Simulation summary

We ran rev-vdW-DF2 on MgCu2 (Fd-3m) and found that its energy of formation is -0.14 eV per atom. As measured, it has a formation enthalpy of -35 kJ/mol (C15).
We ran revPBE on Ti3SiC2 (P63/mmc) and found that its energy of formation is -0.81 eV per atom.
We ran revPBE on monoclinic Li2ZrO3 (C2/c) and found that its energy of formation is -2.60 eV per atom. When Li2ZrO3 (C2/c) is measured, the formation enthalpy is -1777 kJ/mol (298.15 K, isoperibol solution calorimetry).
We ran r2SCAN+D3 on LiCaAlF6 (P-31c) and found that its energy of formation is -3.89 eV per atom.
When PdSe (P42/mbc) is calculated with HSE06+D3, the energy of formation is -0.47 eV per atom.
We ran r2SCAN+rVV10 on PtHg2 (P4/mmm) and found that its energy of formation is -0.10 eV per atom. In the lab, it shows a formation enthalpy of -44.4 kJ/mol (quoted).
When cotunnite-type BaBr2 is calculated with revPBE+D3, the energy of formation is -2.32 eV per atom. As measured, it has a formation enthalpy of -751 kJ/mol (orthorhombic).
We ran RPBE on Ce3Ga3Ge2O10S3 (P-62c) and found that its energy of formation is -1.97 eV per atom.
When AlVTe2O8 (P21/c) is calculated with r2SCAN+rVV10, corrected for spin-orbit coupling, the energy of formation is -2.01 eV per atom.
We ran r2SCAN0 on Li2GeO3 (Cmc21) and found that its energy of formation is -2.15 eV per atom.
We ran revPBE+D3 on c-BP and found that its energy of formation is -0.49 eV per atom. Experimentally, BP (F-43m) has a formation enthalpy of -115.5 kJ/mol, or -0.5984 eV/atom (298 K, fluorine combustion calorimetry).
We ran HSE06, corrected for spin-orbit coupling on TaCl4 (C2/m) and found that its energy of formation is -1.44 eV per atom. As measured, it has a formation enthalpy of -705 kJ/mol (monoclinic, 298 K).
We ran r2SCANh on EuCdGeS4 (Ama2) and found that its energy of formation is -1.18 eV per atom.
We ran optB88-vdW on cubic Lu2O3 and found that its energy of formation is -3.83 eV per atom. Experimentally, it has a formation enthalpy of -1879 kJ/mol (C-type (bcc), 298.15 K).
When gamma'-Bi2MoO6 is calculated with revPBE+D3 (remark: D3 may have made this false), the energy of formation is -1.60 eV per atom.
When half-Heusler MnNiSb (F-43m) is calculated with PBE0, the energy of formation is -0.45 eV per atom.
When Zr2Ag (I4/mmm) is calculated with LDA, the energy of formation is -0.12 eV per atom.
We ran PBE+D3 on zinc-blende InSb (F-43m) and found that its energy of formation is -0.04 eV per atom. In the lab, InSb (F-43m) shows a formation enthalpy of -30.5 kJ/mol (cubic, 298 K).
We ran HSE06 on KH (Fm-3m) and found that its energy of formation is -0.22 eV per atom. Experiment gives it a formation enthalpy of -13.819 kcal/mol, or -0.29963 eV/atom (298 K, reaction calorimetry with water).
We ran r2SCAN-L on Cs3As (P63cm) and found that its energy of formation is -0.38 eV per atom.
When La10OSe14 (I41/acd) is calculated with r2SCAN0, the energy of formation is -2.62 eV per atom.
When nickelphosphide (Ni3P) is calculated with r²SCAN, the energy of formation is -0.43 eV per atom. Measurements on Ni3P (I-4) find a formation enthalpy of -0.5187 eV/atom (298 K, relative to white phosphorus).
We ran PET-MAD (a learned potential that was trained on r2SCAN), at its own relaxed structure and not DFT's on chrysoberyl (BeAl2O4) and found that its energy of formation is -3.24 eV per atom. Experiment gives it a formation enthalpy of -2298.5 kJ/mol (chrysoberyl, 298 K).
We ran r2SCANh on Na3Si17 (Fd-3m) and found that its energy of formation is 0.01 eV per atom.